DFT-LDA predicts that magnesium antimonate (space group P-421m) has a calculated smallest direct gap of 0.252 eV. Measurements on MgSb2O6 (P42/mnm) find an optical gap of 4.3 eV (powder, optical).
DFT (PBEsol) gives MgCdZn2O4 (space group Pm) ((010)-plane biaxial strain: +2%, cell clamped out of plane) (remark: doubtful: the k-mesh, or the interpolation on it, may be too coarse) a mean electronic relative permittivity of 5.362.